Computed values

When Ga₂Al₃N₅ (I4/mmm) (2 GPa) is calculated with PBE0, the computed smallest direct gap is 5.105 eV. As measured, Al0.6Ga0.4N (alloy, wurtzite, P63mc) has a band gap of 4.72 eV (film, 295 K, optical transmission).
We ran WC on half-Heusler TiPtGe (F-43m) (-1% uniaxial strain along [001]) and found that its computed smallest direct gap is 1.771 eV.
We ran HSE06 on Ag3TiF7 (Cm) (on the lattice of Ag3HfF7) and found that its computed smallest direct gap is 4.097 eV.
When Sn5CdSe6 (C2/m) is calculated with PBEsol (remark: doubtful: the gap is so narrow that the bands may be crossed or inverted), the computed smallest direct gap is 0.170 eV.
We ran HSE06 on ferroelectric lithium niobate (+1.2% [0001] uniaxial strain) and found that its computed smallest direct gap is 5.101 eV. Measurements on unstrained LiNbO3 (R3c) find a smallest direct gap of 4.0 eV (single crystal, 298 K, direct transition).
We ran PBEsol on Zn₂CdHgS₃Se (Pm) (biaxial ε_∥ = +2.4%, (001) plane) and found that its computed smallest direct gap is 0.487 eV.
We ran MS2 on zinc selenide (P3m1) (+3% (0001) biaxial strain, out-of-plane dimension fixed) and found that its computed smallest direct gap is 1.410 eV. Measurements on unstrained ZnSe (cubic, F-43m) find a band gap of 2.6 eV.
When GaBNAs (P6̄m2) (biaxial ε_∥ = -3%, (0001) plane) is calculated with LC-ωPBE, the computed smallest direct gap is 4.218 eV.
When KGeTaO₅ (C2/c) is calculated with HSE06, the computed smallest direct gap is 5.089 eV.
When Al₄P₃As (I4̄2m) (-1.2% [001] uniaxial strain) is calculated with DD-r2SCANH, the computed smallest direct gap is 2.305 eV.
We ran PBEsol on zinc-blende boron phosphide (-1.2% [001] uniaxial strain) and found that its computed smallest direct gap is 3.235 eV. Experiment gives BP (F-43m) a smallest direct gap of 4.25 eV (film, photo- and electroreflectance).
We ran DD-RSH-CAM on CsKLi₂Te₂ (P3̄m1) and found that its computed smallest direct gap is 3.867 eV.